{"formula": "Rb2PdF2Br2", "sg": "Pmm2", "xc": "r2SCAN+D3(BJ)", "formation energy per atom [eV atom⁻¹]": -1.9}
{"formula": "CHf₄Mg₂N", "sg": "#164", "xc": "rev-vdW-DF2", "electronic density of states near the Fermi level (within about 0.2 eV) [states/eV per atom]": 0.509}
{"formula": "CuAu-type copper indium sulfide", "xc": "DFT-LDA", "volume [Å3/atom]": 20, "experiment": "CuInS2 (I-42d): volume 21.20 Å³/atom (diffraction)"}
{"formula": "BiSbSnZn", "sg": "#160", "xc": "MS2", "electronic density of states near the Fermi level (within about 0.2 eV) [states/eV per atom]": 0.191, "Fermi-surface average of vF [10⁵ m/s]": 5.653}
{"formula": "ordered Zr₀.₅Ti₀.₅N", "sg": "#164", "xc": "DFT-LDA", "electronic density of states near the Fermi level (within about 0.2 eV) [states/eV per atom]": 0.352}
{"formula": "NbAg5", "sg": "P4/mmm", "xc": "HISS", "theoretical energy band gap [eV]": 0.0}
{"formula": "CaSn₂", "sg": "#164", "xc": "DFT (PBEsol)", "volume [Å3/atom]": 29}
{"formula": "Rh4As4Se3S", "sg": "Cm", "xc": "DFT (r2SCAN)", "formation energy per atom [eV atom⁻¹]": -0.7}
{"formula": "AuGaV", "sg": "#189", "xc": "MACE-MPA-0 (machine-learned potential)", "remark": "not the ground state; doubtful: it relaxed to a cell whose proportions differ from the given one's by over 8%", "Voigt–Reuss–Hill shear modulus [GPa]": 27.93, "VRH-averaged elastic modulus E [GPa]": 77.55, "second-order elastic constant C11 [GPa]": 174.2, "second-order elastic constant C12 [GPa]": 137.7, "second-order elastic constant C13 [GPa]": 92.60, "second-order elastic constant C33 [GPa]": 114.0}
{"formula": "RhSb", "sg": "#194", "xc": "hybrid DFT (HSE06)", "remark": "without LO-TO splitting", "highest phonon wavenumber at q = 0 (without LO–TO splitting) [1/cm]": 252}
{"formula": "Cu₂SSiTe₂", "sg": "#8", "xc": "vdW-DF-cx", "remark": "doubtful: it includes the strain energy of another functional's geometry", "mixing energy relative to Cu₂SiS₃ and Cu₂SiTe₃ in the Imm2 structure [meV per atom]": 56.14}
{"formula": "NbPtCu", "sg": "P-6m2", "xc": "PET-OMAD-S (machine-learned potential)", "formation energy per atom [eV atom⁻¹]": -0.4}
{"formula": "ordered Ge₀.₆Si₀.₄", "sg": "#166", "xc": "hybrid DFT (HSE06)", "theoretical energy band gap [eV]": 0.9, "experiment": "Ge0.6Si0.4 (alloy, amorphous): optical gap 1.53 eV (film, hydrogenated (about 10 at.% H), E04 gap (absorption 10^4 cm-1), photothermal deflection spectroscopy)"}
{"formula": "Cd4MgSe2Te3", "sg": "Imm2", "xc": "DFT (r2SCAN)", "hole effective mass mh* harmonically averaged over directions [m_0]": 0.315}
{"formula": "ordered Cd₀.₅Zn₀.₅S₀.₇₅Te₀.₂₅", "sg": "#38", "case": "P = 4 GPa", "xc": "hybrid DFT (HSE06)", "theoretical energy band gap [eV]": 1.2}
{"formula": "ZrO₂ (zirconia)", "sg": "#137", "case": "+2% uniaxial strain parallel to [001]", "xc": "MS-B86bl", "strain energy per atom [meV per atom]": 2.803, "longitudinal stress in uniaxial tension (+) or compression (−) [GPa]": 4.253}
{"formula": "CuAt", "sg": "F-43m", "xc": "HSEsol", "theoretical energy band gap [eV]": 1.2}
{"formula": "Hg5S4Se", "sg": "I4/mmm", "xc": "DFT (r2SCAN)", "volume [Å3/atom]": 22}
{"formula": "Pb₂SSnTe₂", "sg": "#156", "case": "biaxially strained by -0.8% in the (0001) plane", "xc": "DFT (r2SCAN)", "lattice parameter a [Å]": 4.412, "c lattice constant [Å]": 11.09, "density [g/cm^3]": 7.287, "mean nearest-neighbor separation [Å]": 3.048, "minimum first-shell coordination distance d_min of Te [Å]": 3.087, "maximum distance from Te to its first-shell neighbors [Å]": 3.356}
{"formula": "LiCuGa2Se4", "sg": "I-42m", "xc": "DFT (PBEsol)", "formation energy per atom [eV atom⁻¹]": -0.7}
{"formula": "ordered Mg₀.₂₅Cd₀.₅Hg₀.₂₅S", "sg": "#38", "xc": "WC", "remark": "doubtful: it includes the strain energy of another functional's geometry", "formation energy per atom [eV atom⁻¹]": -0.7}
{"formula": "Cd₂CsMg₂P₃", "sg": "#99", "xc": "DFT (PBEsol)", "bulk modulus B0 [GPa]": 33}
{"formula": "HfK₂Li₂Se₄", "sg": "#12", "xc": "DFT (r2SCAN)", "remark": "doubtful", "hole effective mass mh* harmonically averaged over directions [m_0]": 0.598}
{"formula": "HfSn₂Te₆", "sg": "#164", "case": "biaxially strained by -1% in the (0001) plane", "xc": "DFT-LDA", "electronic density of states near the Fermi level (within about 0.2 eV) [states/eV per atom]": 0.381}